First-principles data

1. Ge1 Hg1 Li2 S2 Se2 (Fmm2, no. 42), +2% (001) biaxial strain: DFT (PBEsol) electron effective mass 0.16 m_e
2. Ca5Tl4Sn (P4/mmm): MACE-MPA-0 (machine-learned potential) shear modulus (Hill average) 18.05 GPa, Young's modulus (Hill average) 45.00 GPa, elastic constant C11 46.01 GPa, elastic constant C12 21.81 GPa, elastic constant C13 20.82 GPa, elastic constant C33 47.72 GPa
3. Ge1 In2 O6 Zn1 (R3, no. 146), uniaxial [0001] strain of -0.8%: GW (G0W0 from r2SCAN) computed band gap 3.4 eV
4. C₁₁H₁₅CuCl₂N₂O₂ (P1, no. 1), P = 2 GPa: PET-MAD-S 1.6+D3(BJ) (machine-learned potential) volume 9 Å³/atom
5. wurtzite CdS, hexagonal wurtzite as starting point: DFT (PBEsol) volume 25 Å³/atom [experiment: volume 25.12 Å³/atom (diffraction)]
6. Bi3 Ga4 Sb1 (R3m, no. 160), [11̄00]–[0001] shear strain: +1.12%: r2SCAN meta-GGA (remark: doubtful: the differences between the cells may be largely numerical noise or rounding) shortest distance from Ga to its first shell of neighbours 2.664 Å, longest distance from Ga to its first shell of neighbours 2.751 Å
7. H1 Na1 Se1 (P4/nmm, no. 129): M06-HF onset of strong absorption (10 per μm) 8.281 eV, reflectance at 589 nm 5.369 %, refractive index at 589 nm 1.603, extinction coefficient at 589 nm 0.000, refractive index at 193 nm 1.768, extinction coefficient at 193 nm 0.000
8. As1 C4 Hf5 (Immm, no. 71): MACE-MPA-0 (machine-learned potential) (remark: without LO-TO splitting) highest zone-center phonon 596 cm-1
9. Ge4 Mo1 Nb4 Ta1 Zr2 (I4mm, no. 107): N12 density of states within about 0.4 eV of the Fermi level 0.565 states/eV per atom
10. Co8Al (I4/mmm), spins ferromagnetic: DFT (PBEsol) density of states within about 0.4 eV of the Fermi level 1.078 states/eV per atom, spin polarisation near the Fermi level -49.17 %, largest spin moment on one atom 1.444 μB
11. MoAg (Pmma): MACE-MPA-0 (machine-learned potential) volume 17 Å³/atom
12. MgCu₂HfSe₄ (magnesium copper hafnium selenide) (I4̄, no. 82): DFT (PBEsol) formation energy -0.7 eV/atom
13. CuS (copper sulfide) (F4̄3m, no. 216): PBEsol+DMFT largest lasting moment of a d shell in the paramagnet 0.032 μB, largest instantaneous moment of a d shell 0.556 μB, mass enhancement of the quasiparticles 1.042
14. C₁₂H₁₆Cl₄N₂O₆Pt (P1̄, no. 2): r2SCAN+D3(BJ) electron effective mass 2.31 m_e
15. ZrTiCu (Cmmm): DFT (PBEsol) volume 17 Å³/atom
16. Mg1 Se2 Te2 Zn3 (Cmm2, no. 35): HSE06 hybrid DFT computed smallest direct gap 2.056 eV
17. C1 N3 Ta3 Ti1 (P3m1, no. 156): rSCAN computed band gap 0.0 eV
18. Pb2AlNbO6 (Fm-3m): HSE06 hybrid DFT density 8.731 g/cm³, mean distance to the nearest neighbour 2.103 Å, lattice constant a 7.827 Å, mean distance from the Pb site to its 12 nearest neighbours 2.767 Å
19. Hg3 Se5 Te1 Zn3 (P3m1, no. 156): DFT (PBEsol) volume 27 Å³/atom
20. InGa3Sb3As (R3m), -3% uniaxial strain along [11-20]: DFT (PBEsol) energy relative to the unstrained cell 6.799 meV/atom, uniaxial stress, positive in tension -2.558 GPa
21. Zn₃Cd₅S₈ (zinc cadmium sulfide) (Pm, no. 6): DFT (PBEsol) formation energy -0.7 eV/atom
22. wurtzite HgTe: Stillinger-Weber (force field) shear modulus (Hill average) 14.44 GPa, Young's modulus (Hill average) 38.89 GPa, elastic constant C11 62.67 GPa, elastic constant C12 33.65 GPa, elastic constant C13 30.61 GPa, elastic constant C33 65.71 GPa [experiment: HgTe (F-43m): shear modulus 14.6 GPa (290 K, Hill average from single-crystal stiffnesses), Young's modulus 39.4 GPa (290 K, Hill average from single-crystal stiffnesses)]
23. Lu₂AlNbO₇ (lutetium aluminum niobium oxide) (Cm, no. 8), +1.6% (001) biaxial strain, out-of-plane dimension fixed: vdW-DF-cx hole mass (harmonic mean over directions) 3.422 m_e, energy relative to the unstrained cell 6.626 meV/atom, mean in-plane stress, positive in tension 4.580 GPa
24. PdAuAl₂ intermetallic (P3̄m1, no. 164): MACE-MPA-0 (machine-learned potential) volume 18 Å³/atom
25. F1 Li1 Pb1 Te1 (P4/nmm, no. 129): DFT (PBEsol) lowest optical phonon at the zone centre (negative if imaginary) 39.48 cm⁻¹
26. 8H-ZnS (P6₃mc, no. 186), +1.2% (112̄0) biaxial strain: DFT-LDA electron effective mass 0.16 m_e [experiment: unstrained ZnS (phase not stated): electron mass 0.28 m_e (300 K)]
27. PtNb2Se6 (C2/m): r2SCAN+D3(BJ) volume 22 Å³/atom
28. C10H8Cl2CuI2N2 (P-1): HSE06+D3(BJ) largest spin moment on one atom 0.672 μB
29. B2 C2 Lu1 (P4/mbm, no. 127), [110]–[001] shear strain: +3%: r2SCAN meta-GGA density of states within about 0.2 eV of the Fermi level 0.159 states/eV per atom, energy relative to the unstrained cell 2.238 meV/atom, shear stress 2.531 GPa
30. CoMn (P3m1): r2SCAN meta-GGA magnetic moment 2.3 μB/atom
31. LaYTa₂O₈ (lanthanum yttrium tantalum oxide) (C2, no. 5), +2% (001) biaxial strain: MACE-MPA-0 (machine-learned potential) energy relative to the unstrained cell 5.475 meV/atom, mean in-plane stress, positive in tension 2.942 GPa
32. UPt₂In intermetallic (I4/mmm, no. 139), +2% (001) biaxial strain: rev-vdW-DF2 magnetic moment 0.0 μB/atom